{"compound": "B6N3SbP2", "space_group": "P31m", "method": "r2SCAN+SOC", "remark": "doubtful: the cell and its end members may not have kept one structure", "formation energy referenced to the P3m1 phases of B2NP and B2NSb [meV/atom]": 45.92}
{"compound": "TiNbRu2", "space_group": "P4/mmm, tetragonal", "system": "(110) surface, 4.4 Å thick", "method": "PBE", "electronic DOS in a window of about ±0.2 eV centered on the Fermi energy [states/eV per atom]": 0.908}
{"compound": "ordered In0.6Ga0.4P0.6As0.4", "space_group": "Cm, monoclinic", "system": "neutral gallium-on-indium antisite (next to 1 As and 3 P), pure-element reservoirs, 30-atom supercell", "method": "r2SCAN+SOC", "remark": "doubtful: it includes the strain energy of another functional's geometry", "E_f [eV]": 0.02}
{"compound": "In2Al2PAs3", "space_group": "Cm", "system": "(010) surface, 10.2 Å film", "method": "HSE06@PBE", "ionization energy [eV]": 5.51}
{"compound": "cadmium(II) chloride", "space_group": "P-4m2, tetragonal", "lab value": "CdCl2 (phase not stated): band gap 6.7 eV (35 K, approximate, onset of interband transition above exciton peak, reflectance)", "method": "HSE06", "calculated E_g [eV]": 4.05}
{"compound": "BaMnGe", "space_group": "P4/nmm, tetragonal", "system": "(100) surface, 9.9 Å thick", "method": "LDA", "remark": "doubtful: this method may have relaxed the cell to another structure than the given one", "surface energy σ [J/m²]": 0.76}
{"compound": "karrooite (MgTi2O5)", "space_group": "Cmcm", "lab value": "a = 3.745, b = 9.728, c = 9.99 Å (diffraction, on the paper's own axes)", "method": "PBE", "cell parameter a [Å]": 3.755, "unit cell dimension b [Å]": 9.814, "c-axis length [Å]": 10.12}
{"compound": "Ga2TeSe", "space_group": "P-6m2", "method": "MACE-MPA-0+D3(BJ) (machine-learned potential)", "elastic stiffness constant C44 [GPa]": 13.98, "isotropic Poisson ratio (VRH)": 0.242}
{"compound": "Hf4PtS8Se2", "space_group": "Cm", "system": "sheet, 1 layer", "method": "PET-MAD-S 1.6+D3(BJ) (machine-learned potential)", "enthalpy of formation [eV atom⁻¹]": -1.43}
{"compound": "beta-quartz GeO2", "space_group": "P6222", "lab value": "GeO2 (P42/mnm): volume 9.26 Å³/atom (diffraction)", "method": "MACE-MPA-0 (machine-learned potential)", "cell volume per atom [A^3/atom]": 16.8}
{"compound": "ordered Ge1.5Si1.5N4", "space_group": "R3, rhombohedral", "system": "neutral vacancy on the germanium sublattice, supercell size: 28 atoms", "method": "mBJ", "remark": "doubtful", "calculated largest gap near E_F [eV]": 1.675}
{"compound": "GaInO3", "space_group": "R-3", "lab value": "GaInO3 (β-Ga2O3 type, C2/m): band gap 3.3 eV (approximate)", "method": "HSE06@PBE", "calculated E_g [eV]": 3.33}
{"compound": "SnGe7Si4", "space_group": "P3m1, trigonal", "system": "boron replacing silicon (next to 1 Si and 3 Sn), site fraction 1/12", "method": "LDA", "calculated gap between the highest occupied and lowest unoccupied levels [eV]": 0.000}
{"compound": "ordered Sn0.125Si0.875C", "space_group": "R3m, rhombohedral", "method": "SevenNet-0 (machine-learned potential)", "bulk modulus B [GPa]": 192}
{"compound": "HfZrTi4N6", "space_group": "C2/m, monoclinic", "system": "(100) surface, 9.2 Å thick", "method": "r2SCAN", "electronic DOS in a window of about ±0.2 eV centered on the Fermi energy [states/eV per atom]": 0.330}
{"compound": "Ti4C3N", "space_group": "Pm-3m", "system": "neutral N-on-C antisite, 32-atom cell, from the pure elements", "method": "r2SCAN", "E_f [eV]": -1.91}